Calculations on β-C2CuRb with LDA+SOC (remark: without LO-TO splitting) yield a highest-frequency Γ mode without LO–TO splitting of 1985 1/cm. Experimentally, C2CuRb (P42/mmc) has a highest zone-centre phonon of 1949 cm⁻¹ (powder, FT-Raman).

Calculations on Ga3InO6 [Cm, monoclinic] with DFT-LDA yield a calculated VBM–CBM gap of 1.88 eV. When (In0.25Ga0.75)2O3 (alloy) is measured, the band gap is 4.55 eV (PLD film).